Calculated properties

wolframite-type manganese molybdate
functional: SevenNet-l3i5 (machine-learned potential)
remark: not the ground state
atomic volume: 12.0 Å^3/atom
experimental value: MnMoO4 (C2/m): volume 14.23 Å³/atom (diffraction)

CdI$_{3}$ [C2, monoclinic], (100) biaxial strain, ε = +0.8%
functional: DFT-PBEsol
remark: doubtful
electron effective mass: 0.68 m_e

In$_{2}$ZnPdIr$_{2}$Zr$_{3}$ [Amm2, orthorhombic]
functional: MACE-MPA-0 (machine-learned potential)
compression modulus: 123 GPa

Mn$_{3}$NbTi$_{2}$ [P4/mmm, tetragonal], uniaxial strain ε = -2.25% along [001]
functional: DFT-PBEsol
atomic volume: 12.9 Å^3/atom

C$_{5}$FeO$_{5}$ [C2/c, monoclinic]
functional: r2SCAN+rVV10
E$_{f}$: -0.73 eV/atom

Sn$_{2}$CaS$_{3}$ [P$\bar{3}$m1, trigonal]
functional: WC
calculated min. direct gap: 0.432 eV

PtCoY$_{2}$ [P4/mmm, tetragonal]
functional: DFT-r2SCAN
elastic modulus C$_{12}$: 59.38 GPa
elastic modulus C$_{13}$: 56.74 GPa
elastic modulus C$_{33}$: 165.9 GPa
elastic modulus C$_{44}$: 44.07 GPa
maximum site-projected spin moment: 1.473 μB
Hill-averaged Poisson ratio: 0.279

Os$_{4}$Sr$_{2}$GeP$_{3}$ [Amm2, orthorhombic]
functional: DFT-r2SCAN
DOS within ~0.2 eV of E$_{F}$: 0.377 states/eV per atom

ordered Cd$_{0.2}$Zn$_{0.8}$Se$_{0.2}$Te$_{0.8}$ [Imm2, orthorhombic]
functional: SevenNet-l3i5 (machine-learned potential)
atomic volume: 29.6 Å^3/atom

SnCdSTe [I$\bar{4}$m2, tetragonal]
functional: DFT-PBEsol
reflectance R at λ = 589 nm: 55.68 %
index of refraction at 589 nm: 3.632
k at 589 nm: 3.365
index of refraction at 193 nm: 1.359
k at 193 nm: 1.858

Fe$_{3}$HoB$_{2}$ [P6/mmm, hexagonal]
functional: DFT-r2SCAN
remark: doubtful
E$_{f}$: -0.20 eV/atom

Ca3Sc3Sn2TaO14 [P321]
functional: DFT-r2SCAN
electron effective mass: 0.58 m_e

lead metatantalate (PbTa$_{2}$O$_{6}$) [P4/mmm, tetragonal]
functional: optB88-vdW
remark: without LO-TO splitting
highest Γ-point phonon frequency: 877 cm-1

V$_{2}$PtS$_{6}$ [C2/m, monoclinic], at 3 GPa
functional: r2SCAN+D3(BJ)
DOS within ~0.2 eV of E$_{F}$: 0.167 states/eV per atom

GaCu$_{2}$Mn [Fm$\bar{3}$m, cubic], input cell with Fm-3m symmetry
functional: DFT-PBEsol
atomic volume: 12.5 Å^3/atom

AlZnSc$_{2}$ [P4/mmm, tetragonal]
functional: r2SCAN+D3(BJ)-ATM+SOC
calculated electronic band gap: 0.00 eV